When Nb_Ti⁰ (site 2 of 2) in Ti₆NbMoC₄ in R3m (24-atom simulation cell, with respect to the elemental phases) is calculated with HSE (remark: doubtful: it includes the strain energy of another functional's geometry), the energy of formation is 0.33 eV.

In experiments on InBi (P4/nmm), the volume is 29.88 Å³/atom (diffraction). When InBi in Pmmn is calculated with GGA-PBEsol, the average volume per atom is 29.0 Å³ per atom.

When Ta_Mo (next to 12 Al) in ordered W₀.₅Mo₁.₅CuAl₅ in Cmmm (1/6 substitution) is calculated with r²SCAN, the lattice parameter along the a axis is 7.525 Å, the b is 16.51 Å, the c-axis length is 3.760 Å, the mean distance between the dopant and its 12 nearest neighbours is 2.801 Å and the ΔV_atom/V_atom is 0.739 %.

When the Y₂PdGa(110) surface in Fm3̄m (9.9 Å thick film) is calculated with MACE-MPA-0 (machine-learned potential), the surface energy is 0.88 J m-2.

When Hᵢ⁰ in KIBr₆ in P1̄ (24-atom simulation cell, with respect to the elemental phases) is calculated with HSE (remark: doubtful: it includes the strain energy of another functional's geometry), the energy of formation is 0.51 eV.

When the (10-11) surface of D019 Fe3Ge in P63/mmc (6.0 Å film) is calculated with PET-OMat-S (machine-learned potential), the surface energy is 1.91 J m-2.

We ran HSE on the (100) surface of Pd5Zn2Si in Pbam (10.7 Å film) and found that its calculated bandgap energy is 0.00 eV.

We ran BEEF-vdW on MgY5Sc4 in P4/mmm and found that its electronic density of states near the Fermi level (within about 0.4 eV) is 1.538 states/eV per atom.

We ran GGA-PBEsol on Mg₃SSe₂ in Cc and found that its me* is 0.20 m₀.

When ordered Mg₀.₇₅Hg₀.₂₅Te₀.₇₅Se₀.₂₅ in R3m is calculated with HSE, the Debye temperature ΘD from the average sound velocity is 184.2 K.

We ran PET-OMat-S (machine-learned potential) on In_Zn in LaHg₂Zn in Fm3̄m (1/8 substitution) and found that its substitution energy E_sub is -0.61 eV.

We ran HSE on the Ba₂PtGa(112̄0) surface in R3m (6.7 Å thick film) (remark: doubtful: it includes the strain energy of another functional's geometry) and found that its surface energy is 0.50 J m-2.

When the MnBiS₂Br(100) surface in C2/m (6.2 Å thick film) is calculated with HSE (remark: not the ground state), the nearest-neighbor distance averaged over all atoms is 2.525 Å, the extent of the slab's atomic coordinates along the surface normal is 4.881 Å and the minimum interatomic distance is 2.440 Å.

When Liᵢ⁰ in HfVO₄ in P2/c (periodic cell with 24 atoms) is calculated with SCAN0 (remark: doubtful), the calculated largest eigenvalue gap in the neighborhood of the Fermi level is 2.515 eV and the calculated HOMO-LUMO gap is 2.515 eV.

We ran MS-PBEl on Sc_Zr (14-fold site) in Zr₆FeSb₂ in P31m (1/18 substitution) (remark: doubtful: it includes the strain energy of another functional's geometry) and found that its substitution energy E_sub is 0.19 eV.

We ran r²SCAN on the SrRuNiO₆(112̄0) surface in P312 (10.0 Å thick film) and found that its ionization potential is 6.14 eV.